{"formula": "AuY", "sg": "Cmcm", "case": "(111)-oriented surface", "xc": "r2SCAN+rVV10", "work function φ [eV]": 3.48}
{"formula": "CsNi2Si2", "sg": "I4/mmm", "xc": "DFT-PBE", "V/N [Å³ per atom]": 22.7}
{"formula": "WS2, doped with 10^20.3 cm⁻³ Nb, grown at 1100 °C with anion share 0.76", "xc": "HSE06 defect energies with mass action", "remark": "in holes, at the solubility limit", "log10 of the doping limit per cubic centimeter": 20.63}
{"formula": "BeCu2Te2", "sg": "P-4m2", "xc": "DFT-r2SCAN", "calculated smallest direct band-gap energy Eg,dir [eV]": 1.05}
{"formula": "Ir2Sb2ThZr", "sg": "P2_1/m", "xc": "r2SCAN+D4", "ΔHf [eV atom⁻¹]": -0.87}
{"formula": "Mg-doped GaP (10^17.7 cm⁻³) grown at 1000 °C with an anion share of 0.7", "xc": "Our DFT code (r2SCAN)", "log₁₀(p/cm⁻³)": 17.64, "supersaturation Δμ [eV]": -0.718}
{"formula": "GeK2O6Te", "sg": "R3", "xc": "DFT-r2SCAN", "ΔHf [eV atom⁻¹]": -1.65}
{"formula": "LiS4SrV", "sg": "I-4", "xc": "r2SCAN+rVV10", "ΔHf [eV atom⁻¹]": -1.46}
{"formula": "beta-zinc molybdate", "xc": "r2SCAN+D4", "D_calc [g cm⁻³]": 5.78, "energy relative to competing phases [meV per atom]": -42, "expt.": "ZnMoO4 (P-1): density 4.34 g/cm³"}
{"formula": "CaNa2O12P4", "sg": "P4/nbm", "xc": "DFT-r2SCAN", "V/N [Å³ per atom]": 12.1, "expt.": "volume 11.83 Å³/atom (diffraction)"}
{"formula": "CsPZn", "sg": "P6_3/mmc", "xc": "r2SCAN+rVV10", "net magnetization [μB/atom]": 0.00}
{"formula": "K5P2Zn", "sg": "R-3m", "xc": "DFT-r2SCAN", "V/N [Å³ per atom]": 31.5}
{"formula": "Ba2CuNiN2", "sg": "P21/m", "case": "no spin", "xc": "DFT-r2SCAN", "D_calc [g cm⁻³]": 5.72, "E_coh per atom [eV atom⁻¹]": 4.22, "N(EF) [per eV per atom]": 0.307}
{"formula": "Gd2GeI2", "sg": "P-3m1", "xc": "r2SCAN+rVV10", "max. atomic moment [μB]": 7.06, "volume magnetization μ0M [T]": 0.00, "min(E_non-FM) − EFM [meV per magnetic atom]": -14}
{"formula": "AgBa2Pt", "sg": "P2_1/m", "xc": "DFT-r2SCAN", "D_calc [g cm⁻³]": 7.39, "energy relative to competing phases [meV per atom]": 23, "E_coh per atom [eV atom⁻¹]": 3.74, "N(EF) [per eV per atom]": 0.56}
{"formula": "Ba2BiInO6", "sg": "I4/mmm", "xc": "DFT-r2SCAN", "V/N [Å³ per atom]": 15.2}
{"formula": "Rh(111) surface under +2% strain", "xc": "RPBE", "d-band center [eV]": -1.69, "lowest ΔE for place exchange with the second layer [eV]": 0.00, "residual of OH from the linear scaling relationship (LSR) [eV]": 0.01}
{"formula": "C-face 3C-SiC(111) with a mixed termination of 1/3 CCH, 1/3 CN and 1/3 H under +0.8% strain", "xc": "DFT-PBEsol", "remark": "counted from the hydrogen-terminated face", "surface stress change Δτ [N/m]": -0.752}
{"formula": "Hg2ScTaO6", "sg": "R-3", "xc": "DFT-HSE06", "calculated smallest direct band-gap energy Eg,dir [eV]": 2.90}
{"formula": "Cs2Mg2O12S3", "sg": "P6_3", "xc": "DFT-r2SCAN", "ΔHf [eV atom⁻¹]": -2.07}
{"formula": "ZnAl", "sg": "P4/nmm", "xc": "DFT-r2SCAN", "D_calc [g cm⁻³]": 5.06, "energy relative to competing phases [meV per atom]": 22, "E_coh per atom [eV atom⁻¹]": 2.51, "N(EF) [per eV per atom]": 0.27}
{"formula": "PICl4", "sg": "Pbcm", "xc": "HSE06+D3", "V/N [Å³ per atom]": 30.9}
{"formula": "SiC: 4H-SiC with 2 C, 1 F and 1 N added, in charge state +1, structure c7aa61", "xc": "Our DFT code (PBEsol)", "energy change from the start [eV]": -3.96}
{"formula": "magnesium-doped GaN with a dopant concentration of 10^16.5 cm⁻³, annealed at 650 °C after growth at 1050 °C, an anion share of 1 and a hydrogen partial pressure of 10^0 bar", "xc": "Our DFT code (r2SCAN)", "remark": "hydrogen from H2 or its compound with the anion, whichever gives it the lower chemical potential", "Fermi level EF at T = 300 K [eV]": 0.230, "acceptor ionization energy EA [eV]": 0.218}
{"formula": "Ca2Ge2O7Zn", "sg": "P-42_1m", "xc": "DFT-r2SCAN", "calculated Eg [eV]": 3.69}
{"formula": "As3CsNaRu3", "sg": "P4mm", "xc": "r2SCAN+rVV10", "D_calc [g cm⁻³]": 6.38, "energy relative to competing phases [meV per atom]": 33, "E_coh per atom [eV atom⁻¹]": 4.34, "N(EF) [per eV per atom]": 0.33}
{"formula": "Si: silicon with 1 B and 2 P added, and 2 Si removed, in charge state +1, structure 0ffbd4", "xc": "Our DFT code (PBEsol)", "energy change from the start [eV]": -0.05}
{"formula": "H|Si2Ge1|H at −1.5% strain with 20×10¹² electrons per cm²", "xc": "Our DFT code (LDA, charged gate)", "ΔEg (Stark) [meV]": -87, "t_CET [nm]": 1.64}
{"formula": "AsTe3", "sg": "C2", "case": "no spin", "xc": "r2SCAN+rVV10", "D_calc [g cm⁻³]": 6.26, "E_coh per atom [eV atom⁻¹]": 2.58, "N(EF) [per eV per atom]": 0.044}
{"formula": "magnesium-doped GaAs with a dopant concentration of 10^17.3 cm⁻³, annealed at 600 °C after growth at 1000 °C, an anion share of 0 and a hydrogen partial pressure of 10^−4 bar", "xc": "VASP (PBEsol)", "log₁₀(p/cm⁻³)": 18.12, "log₁₀(compensating charge density/cm⁻³)": 13.99, "supersaturation Δμ [eV]": -0.780}
{"formula": "AlLa2Si2", "sg": "Cmcm", "case": "(010)-oriented surface", "xc": "DFT-r2SCAN", "surface formation energy [J m-2]": 0.70}
{"formula": "AsPdY", "sg": "P4/nmm", "case": "(111)-oriented surface", "xc": "r2SCAN+rVV10", "work function φ [eV]": 3.90}